At the r2SCAN+D4 level, a 2D sheet of monoclinic InS (#12) (1 layer) shows a CBM effective mass of 0.38 m0.
Experimentally, Mg (P63/mmc) has a volume of 23.24 Å³/atom (diffraction). According to CHGNet 0.3.0 (machine-learned potential), hcp Mg (#194) has a V/N of 23 Å3/atom.
Experimentally, TiSi2 (Fddd) has a volume of 14.14 Å³/atom (diffraction). At the CHGNet 0.3.0 (machine-learned potential) level, C54-TiSi2 shows a V/N of 14 Å3/atom.
According to DFT-PBE, a neutral W vacancy in WMoGeSi3 (Amm2) (36-atom cell, from the pure elements) has a ΔEf of 2.8 eV.